Task: estimate the a learned potential, on a structure that the potential relaxed and DFT didn't result for ZrNa<sub>5</sub>B<sub>3</sub>O<sub>9</sub> [P1].
Answer: mean atomic volume of the structure optimised with a machine-learned potential and not with DFT 12.15 Å3/atom, E<sub>f</sub> (MLIP energy and geometry, not DFT-relaxed) -2.599 eV/atom and ML-potential decomposition energy (negative if stable, structure relaxed by the potential and not by DFT) 53 meV per atom

Q: What does a learned potential, on a structure that the potential relaxed and DFT didn't give for Na<sub>5</sub>Si<sub>2</sub>BO<sub>8</sub> [C2]?
A: The mean atomic volume of the structure optimised with a machine-learned potential and not with DFT is 11.06 Å3/atom, the E<sub>f</sub> (MLIP energy and geometry, not DFT-relaxed) is -2.556 eV/atom and the ML-potential decomposition energy (negative if stable, structure relaxed by the potential and not by DFT) is 89 meV per atom.

Q: What does a learned potential, on a structure that the potential relaxed and DFT didn't give for YCuVO5 [P4mm]?
A: The mean atomic volume of the structure optimised with a machine-learned potential and not with DFT is 13.22 Å3/atom, the E<sub>f</sub> (MLIP energy and geometry, not DFT-relaxed) is -2.379 eV/atom and the ML-potential decomposition energy (negative if stable, structure relaxed by the potential and not by DFT) is 239 meV per atom.

Q: What does a learned potential, on a structure that the potential relaxed and DFT didn't give for Fe<sub>3</sub>Sr<sub>2</sub>O<sub>4</sub>Cl<sub>2</sub> [I4/mmm]?
A: The mean atomic volume of the structure optimised with a machine-learned potential and not with DFT is 17.99 Å3/atom, the E<sub>f</sub> (MLIP energy and geometry, not DFT-relaxed) is -2.106 eV/atom and the ML-potential decomposition energy (negative if stable, structure relaxed by the potential and not by DFT) is 116 meV per atom.

Q: What does a learned potential, on a structure that the potential relaxed and DFT didn't give for Cu<sub>3</sub>AsS<sub>3</sub> [R3m]?
A: The mean atomic volume of the structure optimised with a machine-learned potential and not with DFT is 21.16 Å3/atom, the E<sub>f</sub> (MLIP energy and geometry, not DFT-relaxed) is -0.231 eV/atom and the ML-potential decomposition energy (negative if stable, structure relaxed by the potential and not by DFT) is 50 meV per atom.
As measured, Cu3AsS3 (phase not stated) has a formation enthalpy of -163.9 kJ/mol (298 K, EMF).

Q: What does a learned potential, on a structure that the potential relaxed and DFT didn't give for Pt<sub>6</sub>Fe<sub>17</sub>Zr<sub>6</sub> [Fm-3m]?
A: The mean atomic volume of the structure optimised with a machine-learned potential and not with DFT is 14.85 Å3/atom, the E<sub>f</sub> (MLIP energy and geometry, not DFT-relaxed) is -0.267 eV/atom and the ML-potential decomposition energy (negative if stable, structure relaxed by the potential and not by DFT) is 190 meV per atom.

Task: estimate the a learned potential, on a structure that the potential relaxed and DFT didn't result for Na4SiO4 [Fddd].
Answer: mean atomic volume of the structure optimised with a machine-learned potential and not with DFT 12.96 Å3/atom, E<sub>f</sub> (MLIP energy and geometry, not DFT-relaxed) -2.354 eV/atom and ML-potential decomposition energy (negative if stable, structure relaxed by the potential and not by DFT) 25 meV per atom
In experiments on Na4SiO4 (P-1), the volume is 12.71 Å³/atom (diffraction) and the formation enthalpy is -490.3 kcal/mol, or -2.362 eV/atom (single crystal, 298 K).

Task: estimate the a learned potential, on a structure that the potential relaxed and DFT didn't result for GaB3S4 [Pm].
Answer: mean atomic volume of the structure optimised with a machine-learned potential and not with DFT 15.47 Å3/atom, E<sub>f</sub> (MLIP energy and geometry, not DFT-relaxed) -0.419 eV/atom and ML-potential decomposition energy (negative if stable, structure relaxed by the potential and not by DFT) 198 meV per atom

Q: What does a learned potential, on a structure that the potential relaxed and DFT didn't give for CoBaTeO<sub>6</sub> [P312]?
A: The mean atomic volume of the structure optimised with a machine-learned potential and not with DFT is 14.16 Å3/atom, the E<sub>f</sub> (MLIP energy and geometry, not DFT-relaxed) is -1.707 eV/atom and the ML-potential decomposition energy (negative if stable, structure relaxed by the potential and not by DFT) is 20 meV per atom.

Task: estimate the a learned potential, on a structure that the potential relaxed and DFT didn't result for TeOF<sub>4</sub> [I4/mmm].
Answer: mean atomic volume of the structure optimised with a machine-learned potential and not with DFT 14.54 Å3/atom, E<sub>f</sub> (MLIP energy and geometry, not DFT-relaxed) -1.811 eV/atom and ML-potential decomposition energy (negative if stable, structure relaxed by the potential and not by DFT) 47 meV per atom

Q: What does a learned potential, on a structure that the potential relaxed and DFT didn't give for La2V3N7 [R3]?
A: The mean atomic volume of the structure optimised with a machine-learned potential and not with DFT is 14.67 Å3/atom, the E<sub>f</sub> (MLIP energy and geometry, not DFT-relaxed) is -0.882 eV/atom and the ML-potential decomposition energy (negative if stable, structure relaxed by the potential and not by DFT) is 290 meV per atom.

Q: What does a learned potential, on a structure that the potential relaxed and DFT didn't give for Be<sub>2</sub>PN<sub>3</sub> [Cmc2<sub>1</sub>]?
A: The mean atomic volume of the structure optimised with a machine-learned potential and not with DFT is 7.72 Å3/atom, the E<sub>f</sub> (MLIP energy and geometry, not DFT-relaxed) is -1.116 eV/atom and the ML-potential decomposition energy (negative if stable, structure relaxed by the potential and not by DFT) is 36 meV per atom.

Task: estimate the a learned potential, on a structure that the potential relaxed and DFT didn't result for Li6BN3 [Pmmm].
Answer: mean atomic volume of the structure optimised with a machine-learned potential and not with DFT 10.52 Å3/atom, E<sub>f</sub> (MLIP energy and geometry, not DFT-relaxed) -0.700 eV/atom and ML-potential decomposition energy (negative if stable, structure relaxed by the potential and not by DFT) 38 meV per atom

Q: What does a learned potential, on a structure that the potential relaxed and DFT didn't give for Fe<sub>2</sub>BaO<sub>4</sub> [R-3]?
A: The mean atomic volume of the structure optimised with a machine-learned potential and not with DFT is 15.19 Å3/atom, the E<sub>f</sub> (MLIP energy and geometry, not DFT-relaxed) is -2.101 eV/atom and the ML-potential decomposition energy (negative if stable, structure relaxed by the potential and not by DFT) is 94 meV per atom.
As measured, Fe2BaO4 (Cmc21) has a volume of 15.40 Å³/atom (diffraction).

Task: estimate the a learned potential, on a structure that the potential relaxed and DFT didn't result for Sn<sub>3</sub>MnLi<sub>2</sub>O<sub>8</sub> [P2<sub>1</sub>/c].
Answer: mean atomic volume of the structure optimised with a machine-learned potential and not with DFT 12.13 Å3/atom, E<sub>f</sub> (MLIP energy and geometry, not DFT-relaxed) -2.014 eV/atom and ML-potential decomposition energy (negative if stable, structure relaxed by the potential and not by DFT) 76 meV per atom

Task: estimate the a learned potential, on a structure that the potential relaxed and DFT didn't result for Mn3Fe3BP2 [P-62m].
Answer: mean atomic volume of the structure optimised with a machine-learned potential and not with DFT 10.79 Å3/atom, E<sub>f</sub> (MLIP energy and geometry, not DFT-relaxed) -0.453 eV/atom and ML-potential decomposition energy (negative if stable, structure relaxed by the potential and not by DFT) 14 meV per atom